Computed values

optPBE-vdW gives Mg5Lu in P4/mmm a V/N of 23.7 Å^3/atom. PET-OMat-S (machine-learned potential) gives the Ni-Ag-Cu compound Ni2AgCu5 in Pmm2 (under uniaxial strain of -1% in the [100] direction) a V/N of 12.2 Å^3/atom. WC predicts that the Ti-Ta-Al compound Ti2TaAl in P4/mmm has a V/N of 16.7 Å^3/atom. HSE predicts that Ga4Al3N7 in R3m has a V/N of 8.8 Å^3/atom. GAM predicts that the rubidium copper arsenide Rb5CuAs2 in R-3m has a V/N of 38.4 Å^3/atom. MACE-MPA-0 (machine-learned potential) predicts that the Ti-Mn-Co compound TiMnCo4 in F-43m ((001)-plane biaxial strain: -1.5%) has a V/N of 12.1 Å^3/atom. BEEF-vdW predicts that Pd10AlGaAs2 in I4/mmm has a V/N of 16.1 Å^3/atom. rVV10 gives α-SnO in P4/nmm (+2.4% uniaxial strain along [110]) a V/N of 18.9 Å^3/atom. Experiment gives unstrained SnO (P4/nmm) a volume of 17.48 Å³/atom (diffraction). r²SCAN predicts that Au5Si3 in P4/mmm has a V/N of 17.1 Å^3/atom. SevenNet-0 (machine-learned potential) predicts that the Ta-V compound Ta2V in I4/mmm has a V/N of 16.9 Å^3/atom. MS-PBEl gives Sr2AuAl in R3m a V/N of 36.6 Å^3/atom. LDA gives the silver gallium telluride AgGaTe2 in I-42d a V/N of 29.2 Å^3/atom. Experimentally, it has a volume of 29.51 Å³/atom (diffraction). GGA-PBEsol predicts that As2 In3 Sb1 in Immm has a V/N of 24.2 Å^3/atom. PET-MAD-S 1.6 (machine-learned potential) gives the lead mercury sulfide Pb5HgS6 in C2/m ((001)-plane biaxial strain: -1.6%) a V/N of 25.5 Å^3/atom. HSE03 gives the Ru-Co compound Ru3Co in Imm2 a V/N of 13.0 Å^3/atom. r²SCAN predicts that Al4 Ge1 Mn4 Si3 in I4mm (ferromagnetic) (remark: doubtful) has a V/N of 14.1 Å^3/atom. r²SCAN+rVV10 gives the Ta-Pt compound TaPt in Pm-3m a V/N of 16.8 Å^3/atom. HSE predicts that HgMg4S5 in I-4 (+3% uniaxial strain along [110]) has a V/N of 23.4 Å^3/atom. GGA-PBEsol predicts that the Hf-Ti-Mn-Ir compound Hf2Ti2Mn3Ir in Pmmm ((100)-plane biaxial strain: +0.8%) has a V/N of 14.6 Å^3/atom. MACE-MPA-0 (machine-learned potential) gives the Ti-Ag-Al compound TiAg2Al4 in R-3m a V/N of 17.3 Å^3/atom. LDA predicts that the tin cadmium mercury sulfide SnCd2HgS4 in I-42m has a V/N of 25.8 Å^3/atom. PET-OMat-S (machine-learned potential) predicts that the Co-Pt compound Co2Pt7 in Fmmm has a V/N of 14.7 Å^3/atom. MEAM (force field) predicts that V in Im-3m has a V/N of 13.9 Å^3/atom. In experiments on it, the volume is 13.88 Å³/atom (diffraction). HSE predicts that Ag2 Ge1 S4 Sr1 in Pmn21 ((100)-plane biaxial strain: -1.5%) has a V/N of 24.3 Å^3/atom. HSE06+D3 predicts that C2H8NO2P in P21/c has a V/N of 8.3 Å^3/atom. HSE12s gives Cu2SnTe3 in Imm2 (at 2 GPa) a V/N of 28.1 Å^3/atom. r²SCAN gives the V-Cr-Ru compound V6CrRu in Cmmm (5 GPa) a V/N of 12.7 Å^3/atom. PET-OMat-S (machine-learned potential) gives the Mg-Y-Ga compound Mg3Y4Ga in P4/mmm a V/N of 26.2 Å^3/atom. MACE-MPA-0 (machine-learned potential) predicts that CuAl2-type AgIn2 (under uniaxial strain of +1% in the [110] direction) has a V/N of 23.3 Å^3/atom. Experiment gives unstrained AgIn2 (I4/mcm) a volume of 22.17 Å³/atom (diffraction). GGA-PBEsol gives alpha-Ga4GeO8 (under uniaxial strain of -3% in the [010] direction) a V/N of 10.8 Å^3/atom. In experiments on unstrained Ga4GeO8 (C2/m), the volume is 10.84 Å³/atom (diffraction). GGA-PBEsol gives Al4 As3 Ga4 P5 in Pmm2 a V/N of 21.2 Å^3/atom. GGA-PBEsol predicts that inverse perovskite Sc3InN has a V/N of 17.2 Å^3/atom. In experiments on it, the volume is 17.60 Å³/atom (diffraction).